DFT (r2SCAN) run on LiAgTaNbO6 [R3] finished: average volume per atom = 11.6 Å3/atom
DFT-PBEsol run on ThB12 [Fm-3m] finished: average volume per atom = 8.3 Å3/atom
DFT-PBE run on eta2-AlCu [C2/m] finished: average volume per atom = 14.1 Å3/atom [observed: volume = 14.03 Å³/atom (diffraction)]
DFT (LDA) run on hcp Cd finished: average volume per atom = 19.5 Å3/atom [observed: volume = 21.59 Å³/atom (diffraction)]